Simulation summary

ZrIr$_6$Al intermetallic (P4/mmm), uniaxial strain ∥ [001]: +2%
functional: DFT-PBEsol
volume per atom: 14.7 Å3/atom

ordered W$_{0.5}$Mo$_{0.5}$S$_{0.25}$Se$_{1.75}$ (P3m1), +1.5% (0001) biaxial strain
functional: r²SCAN+rVV10
volume per atom: 20.9 Å3/atom

GaBN$_2$ (C2/m)
functional: rev-vdW-DF2
volume per atom: 11.4 Å3/atom

pyrophyllite dehydroxylate (Al$_2$Si$_4$O$_{11}$)
functional: HSE06+D3
volume per atom: 13.1 Å3/atom
expt.: volume = 13.02 Å³/atom (diffraction)

ordered Sc$_2$Cd$_{0.5}$Zn$_{0.5}$Cu (R$\bar{3}$m), +0.75% (0001) biaxial strain
functional: r²SCAN+D3(BJ)-ATM
volume per atom: 18.5 Å3/atom

Ir$_7$RhNi$_2$ intermetallic (P3m1), uniaxial strain ∥ [0001]: -1.5%
functional: MACE-MPA-0 (machine-learned potential)
volume per atom: 13.7 Å3/atom

manganese aluminum germanide (MnAl$_2$Ge) (Cmcm), NM calculation
functional: DFT-PBEsol
volume per atom: 14.3 Å3/atom

ordered In$_{0.75}$Ga$_{0.25}$P$_{0.25}$As$_{0.75}$ (Cm), -2% (001) biaxial strain
functional: DFT-PBEsol
volume per atom: 25.5 Å3/atom

C$_8$H$_8$BrNSe$_2$ (P2$_1$), pressure: 2 GPa
functional: rVV10
volume per atom: 11.3 Å3/atom

CrRh$_4$NiZn$_2$ intermetallic (P4/mmm)
functional: DFT-r2SCAN
volume per atom: 12.9 Å3/atom

barium strontium scandium oxide (Ba$_2$SrScO$_6$) (Fm$\bar{3}$m)
functional: optB88-vdW
volume per atom: 17.2 Å3/atom

C6H14O5 (C2), at 3 GPa
functional: DFT (LDA)
volume per atom: 6.3 Å3/atom

Nb4TiC3 (P63/mmc), at 8 GPa
functional: DFT-r2SCAN
volume per atom: 12.8 Å3/atom

Ta2V2C3 (R3m)
functional: PET-OMAD-S (machine-learned potential)
volume per atom: 10.9 Å3/atom

calcium lead bromide (Ca$_2$PbBr$_6$) (P$\bar{3}$1m)
functional: vdW-DF3-opt2
volume per atom: 33.0 Å3/atom

CuBi2PtO6 (R3)
functional: DFT-PBEsol
volume per atom: 12.5 Å3/atom

C28H16N2 (C2/c), at 1.5 GPa
functional: r²SCAN+D3(BJ)
volume per atom: 9.1 Å3/atom
expt.: C28H16N2 (C2/c) at ambient pressure: volume = 10.38 Å³/atom (190 K, diffraction)

Sr2La2NiW2O12 (R-3m)
functional: SevenNet-0 (machine-learned potential)
volume per atom: 13.1 Å3/atom

AgAu$_2$InBi$_2$ intermetallic (P$\bar{4}$m2)
functional: WC
volume per atom: 25.3 Å3/atom

AlB$_2$N$_3$ (P6$_3$mc)
functional: DFT-PBEsol
volume per atom: 7.4 Å3/atom

SrAu$_2$GeS$_2$Se$_2$ (P2$_1$2$_1$2)
functional: DFT-r2SCAN
volume per atom: 26.2 Å3/atom

Fe$_5$In intermetallic (Cmmm)
functional: DFT-r2SCAN
volume per atom: 13.3 Å3/atom

AgH$_2$OCl (Pmma)
functional: r²SCAN+D4
volume per atom: 13.6 Å3/atom

copper chromium oxide (Cu$_2$Cr$_2$O$_7$) (C2/m)
functional: DFT-r2SCAN
volume per atom: 12.5 Å3/atom